Calculated properties

With PET-OMat-S+D3(BJ) (machine-learned potential), we obtain for L-Mg2NF a volume of 10.9 Å³ per atom. Measurements on it find a volume of 11.00 Å³/atom (diffraction).

Calculations on Ag2InGaSeTe3 in P1 with DFT-HSE06 yield a highest zone-centre vibration of the computed cell of 222.0 cm⁻¹ and an energy of mixing from Ag2In2SeTe3 and Ag2Ga2SeTe3 in the C2 structure of 1.109 meV/atom.

Calculations on rhombohedral Sc4S in R-3m, #166 with DFT-PBEsol yield a density of states within about 0.2 eV of the Fermi level of 1.319 states/eV per atom, a shear modulus (Hill average) of 30.67 GPa, a Young's modulus (Hill average) of 79.46 GPa, an elastic constant C11 of 120.1 GPa, an elastic constant C12 of 42.17 GPa and an elastic constant C13 of 31.41 GPa.

With DFT-PBEsol, we obtain for LiNbO3-type ZnSnO3 in R3c (+4.5% uniaxial strain along [1-100]) an energy relative to the unstrained cell of 14.63 meV/atom and a uniaxial stress, positive in tension of 9.115 GPa.

With DD-r2SCANH, we obtain for trigonal MgHgBe2Te4 in P3m1, #156 a calculated band gap of 1.88 eV.

With DFT-PBEsol, we obtain for orthorhombic In6P3As2Sb in Pmm2, #25 an energy of formation of -0.16 eV per atom.

Calculations on Sc2ZrGa in Pmm2 with DFT-HSE06 yield a calculated band gap of 0.00 eV.

Calculations on cubic MgLaAgIn in F-43m, #216 with PET-OMAD-S (machine-learned potential) yield a bulk modulus of 53 GPa.

With DFT-PBEsol, we obtain for orthorhombic HfZr2ScGa4Sb4 in Imm2, #44 a density of states within about 0.4 eV of the Fermi level of 0.587 states/eV per atom, a shear modulus (Hill average) of 40.29 GPa, a Young's modulus (Hill average) of 104.9 GPa, a highest zone-centre vibration of the computed cell of 260.1 cm⁻¹, an energy of mixing from HfSc3Ga4Sb4 and HfZr3Ga4Sb4 in the I4mm structure of 10.49 meV/atom and a Poisson's ratio (Hill average) of 0.302.

Calculations on tetragonal CuAlSiSe4 in I-4, #82 with DFT-PBEsol yield a bulk modulus of 44 GPa.

Calculations on trigonal LiYTe2 in P3m1, #156 with DFT-r2SCAN yield a lattice constant a of 4.401 Å, a lattice constant c of 7.512 Å, a density of 4.627 g/cm³ and a mean distance to the nearest neighbour of 2.833 Å.

Calculations on RuNi in R-3m with CHGNet 0.3.0 (machine-learned potential) (remark: without LO-TO splitting) yield a top optical phonon of 202 cm⁻¹.

Calculations on rhombohedral CaReF6 in R-3, #148 with DFT-HSE06 yield a net moment of 0.38 μB per atom.

Calculations on orthorhombic ZnGe in Cmc2_1, #36 with DFT-r2SCAN yield a volume of 20.0 Å³ per atom.

With r2SCAN+rVV10, we obtain for monoclinic Ta5Cr in C2/m, #12 (-1% uniaxial deformation along [001]) a density of states within about 0.2 eV of the Fermi level of 1.137 states/eV per atom, an energy relative to the unstrained cell of 1.032 meV/atom and a uniaxial stress, positive in tension of -1.893 GPa.

Calculations on monoclinic RaS2 in C2/c, #15 (biaxial ε_∥ = -0.8%, (001) plane) with DFT-HSE06 yield a lattice constant a of 9.423 Å, a lattice constant b of 4.870 Å, a lattice constant c of 9.382 Å, a density of 5.059 g/cm³, a mean distance to the nearest neighbour of 2.487 Å and a shortest distance from S to its first shell of neighbours of 2.106 Å.

Calculations on hexagonal ordered Ti2In0.5Al0.5 in P-6m2, #187 with LAK yield a density of states within about 0.2 eV of the Fermi level of 1.039 states/eV per atom.

With DFT-r2SCAN, we obtain for trigonal CaLaAg2As2 in P-3m1, #164 a resistivity at 300 K of 81.8 μΩ cm.

With PET-OMat-S (machine-learned potential), we obtain for rhombohedral RhScAl2S6 in R-3, #148 a shear modulus (Hill average) of 46.79 GPa, a Young's modulus (Hill average) of 116.9 GPa, an elastic constant C11 of 142.3 GPa, an elastic constant C12 of 49.00 GPa, an elastic constant C13 of 47.81 GPa and an elastic constant C33 of 126.8 GPa.

Calculations on InAl4As4Bi in R3m with DFT-PBEsol yield a bulk modulus of 60 GPa.

Calculations on YMoGa in P4/nmm with DFT-PBEsol yield a volume of 19.7 Å³ per atom.

Calculations on rhombohedral TiTa3Nb2N6 in R32, #155 with PET-OMat-S (machine-learned potential) (remark: without LO-TO splitting) yield a top optical phonon of 653 cm⁻¹.

Calculations on YTaO4 in I41/amd (on the lattice of YVO4) with DFT-r2SCAN yield a mean distance to the nearest neighbour of 1.885 Å and a mean distance from the Ta site to its 4 nearest neighbours of 1.821 Å.

With DFT-r2SCAN, we obtain for BaBeSbH in P3m1 (on the lattice of SrBeSbH) a mean distance to the nearest neighbour of 1.973 Å and a mean distance from the Ba site to its 3 nearest neighbours of 2.525 Å.

Calculations on Li2GaF5 in P4/mmm with DFT-PBEsol yield a mean electron mass of 0.65 electron masses.

Calculations on stannite Cu2CdSnSe4 in I-42m, #121 with TPSSh yield a calculated band gap of 0.32 eV. When it is measured, the band gap is 0.96 eV.

Calculations on tetragonal Na3VO8 in I-42m, #121 with DFT-PBEsol yield a mean electron mass of 2.70 electron masses.

With SevenNet-0 (machine-learned potential), we obtain for rhombohedral SrNiSi2 in R3m, #160 a lowest optical phonon at the zone centre (negative if imaginary) of 89.14 cm⁻¹.

With rSCAN, we obtain for cubic VMnIn2 in F-43m, #216 an energy of formation of 0.41 eV per atom.

With SevenNet-0 (machine-learned potential), we obtain for tetragonal TaAsO5 in P4/nmm, #129 a volume of 13.3 Å³ per atom.

With rVV10, we obtain for rhombohedral Pd3TeS4Se in R3, #146 an energy of formation of -0.29 eV per atom.

Calculations on Mo2CoB2 in Immm with DFT-HSE06 (remark: doubtful: it includes the strain energy of another functional's geometry) yield an energy of formation of -0.38 eV per atom.